Calculated properties

WPd₂Ag (space group P4/mmm) was studied in EAM (force field), where its bulk modulus equals 127 GPa.

Within PBEsol, SrCO3 (space group R3m) is found to have a mean atomic volume of 13 Å^3/atom. When SrCO3 (Pnma) is measured, the volume is 12.95 Å³/atom (diffraction).

TiMo₂Se₆ (space group P3m1) ((0001) plane strained biaxially by -1.5%, remaining dimensions unchanged) was studied in r²SCAN+D3(BJ) (remark: without LO-TO splitting), where its highest Γ-point phonon frequency equals 357 cm⁻¹.

Within HSE06, AlB₂PAs₂ (space group Imm2) is found to have a calculated band-gap energy of 1.4 eV.

Within PBEsol, Y₄LaAl₅ (space group P4/mmm) is found to have a C33 of 85.52 GPa, a C44 of 66.21 GPa, a Poisson's ratio from the Hill-averaged bulk and shear moduli of 0.255, a longitudinal acoustic velocity (polycrystalline average) of 5.081 km/s, an isotropic aggregate V_S of 2.915 km/s and a θ_D from the mean sound velocity of 337.2 K.

Within optB86b-vdW, Yb4AgPt3Sb4 (space group P-43m) (remark: doubtful: it includes the strain energy of another functional's geometry) is found to have an enthalpy of mixing ΔH_mix from the F-43m end members YbPtSb and YbAgSb of 4.242 meV per atom.

Within r2SCAN, Sn₃Ge₂C (space group I-4m2) (-1% [001] uniaxial strain) is found to have a mean transverse strain ε_trans of 0.301 %.

Ag₅In (space group R32) was studied in PET-MAD-S 1.6 (machine-learned potential), where its Voigt–Reuss–Hill shear modulus equals 27.08 GPa, its modulus of elasticity (Hill average) equals 72.82 GPa, its C11 equals 119.3 GPa, its C12 equals 69.33 GPa, its C13 equals 49.90 GPa and its C33 equals 126.3 GPa.

Ba₃Sb₂O₈ (space group R-3m) was studied in HSE06 (remark: without LO-TO splitting), where its highest Γ-point phonon frequency equals 792 cm⁻¹.

Within r²SCAN+SOC, Ta₅NbRh₂ (space group P-4m2) is found to have a mean atomic volume of 17 Å^3/atom.

Y3PtAl3Si2 (space group P-62m) was studied in HSE06 (remark: without LO-TO splitting), where its highest Γ-point phonon frequency equals 342 cm⁻¹.

Te₂O₃F₂ (space group P-1) ((001) in-plane biaxial strain of +2%) was studied in RS-DDH, where its calculated band-gap energy equals 5.5 eV.